First-principles data

formula	symmetry	system	theory	calculated band gap [eV]	experimental value
zinc-blende ZnSe	F-43m	-	GW (G0W0@r²SCAN)	2.83	band gap 2.6 eV (300 K)
orthorhombic La₅C₂I₉	Iba2, #45	-	HSE06 hybrid DFT	1.89	-
tetragonal Li₂(BF₄)F	P4₂22, #93	-	DFT (PBE)	7.25	-
(NO2)BiF6	Cmmm	-	HSE06 hybrid DFT	5.03	-
tetragonal BaPo₂	I4/mcm, #140	-	HSE06 hybrid DFT	0.46	-
orthorhombic V₂O₅	Fdd2, #43	-	HSE06 hybrid DFT	4.28	V2O5 (orthorhombic layered (Pmmn)): optical gap 2.24 eV (optical transmission)
monoclinic CsTl₂BiBr₆	P2₁, #4	-	r²SCAN+rVV10	2.52	-
monoclinic NaCoS₂	C2/c, #15	-	HSE06 hybrid DFT	1.71	-
imiterite (Ag₂HgS₂)	P2₁/c, #14	-	DD-RSH-CAM with spin-orbit coupling	1.50	-
triclinic RuSi₄P₄	P1, #1	start: r²SCAN	GW (G0W0@r²SCAN)	1.97	optical gap 1.9 eV (at an unstated temperature, by diffuse reflectance)
orthorhombic LiLuSiO₄	Pbcn, #60	-	an optimally tuned hybrid with spin-orbit coupling	8.50	-
monoclinic KSc(SO₄)₂	C2/m, #12	-	an optimally tuned hybrid	9.11	-
Ruddlesden–Popper Cs2SnI2Cl2	I4/mmm	-	HSEsol	1.91	optical gap 2.62 eV (powder, diffuse reflectance)
RbIO4	I41/a	-	r2SCAN meta-GGA	3.35	-
SrGeV2O8	C2/m	-	HSE06 hybrid DFT	4.62	-
tetragonal K₂SrI₄	I4̄2d, #122	-	HSE06 hybrid DFT	4.71	-